Simulation summary

We ran r2SCAN meta-GGA on Mg<sub>2</sub>Zn<sub>4</sub>S<sub>3</sub>Te<sub>3</sub> in #156 and found that its electron effective mass m* is 0.20 m_0.
When AgSbSn in #38 is calculated with SCAN+rVV10, the DOS within ~0.2 eV of E<sub>F</sub> is 0.380 states/eV per atom and the average Fermi velocity is 9.842 10⁵ m/s.
We ran HSE06 hybrid DFT on TaWIr<sub>6</sub> in #123 and found that its calculated energy band gap is 0.00 eV.
When NbW<sub>2</sub>Mo in #216 is calculated with HISS, the min. optical phonon freq. at Γ (imag. as negative) is 193.8 cm-1.
When Ba<sub>2</sub>CaTe<sub>3</sub> in #164 is calculated with DFT (PBEsol), the K<sub>0</sub> is 35 GPa.
When Mg<sub>2</sub>GeSe<sub>4</sub> in #121 is calculated with PBEsol+D3 (remark: doubtful: it relaxed to a cell whose proportions differ from the given one's by over 8%), the hole conductivity effective mass (directional harmonic mean) is 0.774 m_0.
When Si<sub>3</sub>C in #31 (-1.5% biaxial strain in the (100) plane) is calculated with MS-B86bl, the DOS within ~0.2 eV of E<sub>F</sub> is 0.051 states/eV per atom, the ΔE vs. the undeformed cell is 7.410 meV per atom and the average of the two in-plane principal stresses (tension taken as positive) is -5.342 GPa.
We ran HSE06 hybrid DFT on Hf<sub>2</sub>ZrTi<sub>3</sub>N<sub>6</sub> in #12 (+0.8% uniaxial strain along [100]) and found that its calculated energy band gap is 0.00 eV.
We ran DFT (PBEsol) on BaCaLa2Au in P4/mmm and found that its calculated energy band gap is 0.00 eV.
We ran r2SCAN meta-GGA on Li<sub>3</sub>SbO<sub>4</sub> in #218 and found that its mean atomic volume is 11.0 Å³/atom. As measured, Li3SbO4 (P2/c) has a volume of 9.49 Å³/atom (293 K, diffraction).
We ran HSE06 hybrid DFT on NaLiSc<sub>2</sub>Te<sub>4</sub> in #82 (on the lattice of NaLiGa2Te4) and found that its min. optical phonon freq. at Γ (imag. as negative) is 31.84 cm-1.
When ordered PtSe<sub>0.5</sub>S<sub>0.5</sub> in #69 (-2.25% uniaxial strain along [100], other dimensions held) is calculated with DFT (PBEsol), the calculated smallest valence-to-conduction band gap at the same k-point is 0.236 eV.
When Mg<sub>2</sub>CdZnSe<sub>4</sub> in #115 is calculated with r2SCAN+D3(BJ), the calculated energy band gap is 2.19 eV.
We ran N12 on PdAu<sub>3</sub> in #139 and found that its DOS within ~0.2 eV of E<sub>F</sub> is 0.316 states/eV per atom, its average Fermi velocity is 9.356 10⁵ m/s, its free-carrier plasma energy averaged over all directions is 7.087 eV, its intraband plasma frequency ω<sub>p</sub> (E ∥ ab) is 7.083 eV, its intraband plasma frequency ω<sub>p</sub> (E ∥ c) is 7.096 eV and its direction-averaged resistivity scaling figure of merit (ρ<sub>0λ</sub>) is 9.910 10⁻¹⁶ Ω m².
When Ti<sub>4</sub>V<sub>2</sub>CN<sub>5</sub> in #156 is calculated with r2SCAN meta-GGA, the ab-plane electron-phonon resistivity at 300 K is 97.20 μΩ·cm, the phonon-limited resistivity along the c axis at 300 K is 98.89 μΩ·cm, the λ<sub>ep</sub> is 0.511 and the electron mean free path at 300 K is 2.657 nm.
When BaPbNb<sub>2</sub>N<sub>2</sub>O<sub>4</sub> in #107 is calculated with HSE06+BSE, the binding energy of the lowest zero-momentum exciton is 0.300 eV and the BSE refractive index at 589 nm is 2.601.
When Ti<sub>2</sub>ZrC in #12 is calculated with r2SCAN meta-GGA, the mean atomic volume is 15.7 Å³/atom.
When Bi2In2S3O3 in P1 is calculated with DFT (PBEsol), the K<sub>0</sub> is 65 GPa.
We ran GW (G₀W₀@r2SCAN) on ordered Ge<sub>0.5</sub>Si<sub>0.5</sub>C in #115 (at 2 GPa) and found that its calculated energy band gap is 2.40 eV.
When InGa<sub>2</sub> in #166 is calculated with DFT (PBEsol), the DOS within ~0.2 eV of E<sub>F</sub> is 0.388 states/eV per atom, the average Fermi velocity is 10.94 10⁵ m/s, the free-carrier plasma energy averaged over all directions is 7.933 eV, the intraband plasma frequency ω<sub>p</sub> (E ∥ ab) is 7.329 eV, the intraband plasma frequency ω<sub>p</sub> (E ∥ c) is 9.021 eV and the direction-averaged resistivity scaling figure of merit (ρ<sub>0λ</sub>) is 9.988 10⁻¹⁶ Ω m².
We ran PET-OMat-S (machine-learned potential) on NiAu in #129 (at 4 GPa) and found that its min. optical phonon freq. at Γ (imag. as negative) is 76.49 cm-1.
We ran GFN1-xTB (tight binding) on Ga4Al3NAs6 in R3m and found that its mean atomic volume is 21.4 Å³/atom.
When dehydroxylated pyrophyllite (Al2Si4O11) in P-1 (+0.75% biaxial strain in the (001) plane) is calculated with G0W0+BSE, the binding energy of the lowest zero-momentum exciton is 1.145 eV, the energy of the lowest optically active exciton is 6.032 eV and the BSE refractive index at 589 nm is 1.581.
When SrLaNi4 in No. 216 is calculated with DFT (PBEsol), the min. optical phonon freq. at Γ (imag. as negative) is 112.8 cm-1, the λ<sub>ep</sub> is 0.438 and the electron mean free path at 300 K is 3.502 nm.